Calculated properties

We ran r2SCAN+rVV10 on Cd₄MgTe₅ [R3m, no. 160] and found that its atomic volume is 34.4 A^3/atom. When a (101)-oriented surface of Al₄RhSi₂Sr [P4/mmm, no. 123] is calculated with r²SCAN, the electron work function is 3.08 eV. When witherite (BaCO3) [Pnma] is calculated with an estimate of Ce³⁺'s light (r2SCAN+U ΔSCF and a learned potential's force constants), the estimated Stokes shift of the Ce³⁺ emission is 0.34 eV and the estimated FWHM of each of the two Ce³⁺ emission bands at 300 K is 230 meV. We ran r²SCAN on C₃GaZr₄ [P6₃/mmc, no. 194] and found that its elongation ratio of the Wulff shape is 1.13, its flatness of the equilibrium crystal habit is 1, its area fraction of the dominant facet family in the Wulff shape is 56.5 %, its area-averaged γ of the equilibrium crystal shape (ECS) is 2.08 J/m2, its energy of formation of a 5 nm nanocrystal is -0.684 eV/atom and its Wulff shape sphericity Ψ is 0.91. When DyH₂Rh [P4/mmm, no. 123] is calculated with r²SCAN, the B_0 is 127 GPa. When Sc4AgS2 [Cmcm] is calculated with r²SCAN, the shear modulus G is 47 GPa and the E is 119 GPa. We ran HSE06 with spin-orbit coupling where it matters on Ti2SnO6 [P42/mnm] and found that its electron effective mass m* is 1.16 m₀. We ran r2SCAN+rVV10 on NiAs-type PtBi [P63/mmc] (remark: with most of the surface rearranged) and found that its elongation ratio of the Wulff shape is 1.24, its flatness of the equilibrium crystal habit is 1, its area fraction of the dominant facet family in the Wulff shape is 52 %, its area-averaged γ of the equilibrium crystal shape (ECS) is 0.95 J/m2, its energy of formation of a 5 nm nanocrystal is -0.099 eV/atom and its Wulff shape sphericity Ψ is 0.94. When Ir₂NbTi₃ [P4mm, no. 99] is calculated with r²SCAN, the theoretical density is 10.98 g/cm^3, the decomposition energy (negative if stable) is 64 meV atom⁻¹, the energy of cohesion is 6.46 eV/atom and the total DOS at the Fermi energy is 0.30 per eV per atom. We ran HSE06 on Sb2S [P-3m1] and found that its computed band gap is 0.00 eV. We ran DD-r2SCANH with spin-orbit coupling on Sr2Sn3O8 [P63mc] and found that its computed band gap is 5.19 eV. We ran r²SCAN on Cd15TaO8Te8 [P1] and found that its B_0 is 46 GPa. When uranium tetraboride [P4/mbm, no. 127] is calculated with r2SCAN+rVV10, the theoretical density is 9.31 g/cm^3, the decomposition energy (negative if stable) is -112 meV atom⁻¹, the energy of cohesion is 6.80 eV/atom and the total DOS at the Fermi energy is 0.13 per eV per atom. In the lab, it shows a density of 9.38 g/cm³ (tetragonal, theoretical density) and a cohesive energy of 6.36 eV per atom (tetragonal, atomization energy from thermochemical data at 298 K). When the (110) surface of LiNi2O4 [Imma] is calculated with r2SCAN+U+rVV10, the valence band maximum below the vacuum level is 6.40 eV. When the (210) surface of zinc-blende GeSi [F-43m] is calculated with band alignment (HSE06, as a correction to r2SCAN+rVV10), the HSE06 driving force for photocatalytic H₂ evolution at pH 7 is 0.25 eV, the depth of the valence band edge below the water oxidation level at pH 7 with the HSE06 hybrid functional is -0.43 eV and the HSE06 limiting driving force for water splitting at pH 7 on the most stable surface is -0.43 eV. We ran r²SCAN on Fe₃Ni₁₃ [P6̄m2, no. 187] and found that its spin polarization of the current (negative for minority spin) is 79 %, its minimum directional plasma frequency is 5.45 eV, its highest Drude plasma frequency along any direction is 5.82 eV, its electron mean free path–resistivity product λρ_0 is 9.8 10⁻¹⁶ Ω m², its ρλ along the best axis is 9.2 10⁻¹⁶ Ω m² and its ρλ along the worst axis is 11.4 10⁻¹⁶ Ω m². We ran HSE06+D3 on chalcopyrite copper gallium telluride [I4̄2d, no. 122] and found that its computed band gap is 1.58 eV. In the lab, CuGaTe2 (I-42d) shows a band gap of 1.23 eV (chalcopyrite). We ran r2SCAN+rVV10 on carlfriesite (CaO₈Te₃) and found that its atomic volume is 13.2 A^3/atom. In the lab, it shows a volume of 13.37 Å³/atom (diffraction). When Cr7Se8 [C2/m] is calculated with r²SCAN, the theoretical density is 5.61 g/cm^3, the decomposition energy (negative if stable) is 9 meV atom⁻¹, the energy of cohesion is 3.74 eV/atom and the total DOS at the Fermi energy is 0.36 per eV per atom. Experimentally, Cr7Se8 (C2/m) has a density of 5.91 g/cm³ (monoclinic, X-ray density, X-ray diffraction). We ran vdW-DF-cx on 1T-Nb2CS2 [P-3m1] and found that its magnetic moment per atom is 0.00 μB/atom. When YSb3S6 [P21/m] is calculated with r2SCAN+rVV10, the theoretical density is 4.40 g/cm^3, the decomposition energy (negative if stable) is 4 meV atom⁻¹ and the energy of cohesion is 3.94 eV/atom. When a (011)-oriented surface of Cu₅La₂Pd₅ [Cmmm, no. 65] is calculated with r²SCAN, the surface energy per unit area is 1.47 J/m2. When Al₂Cu₂SSe₃ [C2, no. 5] is calculated with DD-RSH-CAM with spin-orbit coupling, the computed band gap is 3.16 eV. We ran r²SCAN on CaSn₃ [Pm3̄m, no. 221] and found that its magnetic moment per atom is 0.00 μB/atom. We ran PBEsol on a (131)-oriented surface of As₅La₆Se [C2/m, no. 12] and found that its electron work function is 3.31 eV. We ran r2SCAN+rVV10 on a (101̄1)-oriented surface of BiPbSbZn [R3m, no. 160] and found that its surface energy per unit area is 0.45 J/m2. We ran r²SCAN on defect stannite zinc gallium selenide and found that its B_0 is 46 GPa. In experiments on it, the bulk modulus is 47 GPa (defect stannite, powder, 300 K, high-pressure X-ray diffraction). We ran G₀W₀@r2SCAN on zabuyelite (lithium carbonate) and found that its computed spin-orbit-corrected G0W0 minimum direct gap is 9.73 eV and its lowest direct bandgap relative to the fundamental bandgap (one-shot GW with spin-orbit interaction) is 0.15 eV. When V3SeCl7 [P63mc] is calculated with r²SCAN, the maximum local magnetic moment is 1.74 μ_B, the J_s is 0.00 T and the ferromagnetic stabilization energy relative to the lowest competing magnetic order is -3 meV per magnetic atom. When C₃Nb₂V [C2/m, no. 12] is calculated with r²SCAN, the atomic volume is 10.6 A^3/atom. When Ni₂RuSc₈ [C2/m, no. 12] is calculated with r²SCAN, the shear modulus G is 28 GPa and the E is 75 GPa. We ran PBEsol on Bi₁₆HgO₄₈Sr₇ [P3̄1m, no. 162] and found that its E_f is -1.33 eV/atom.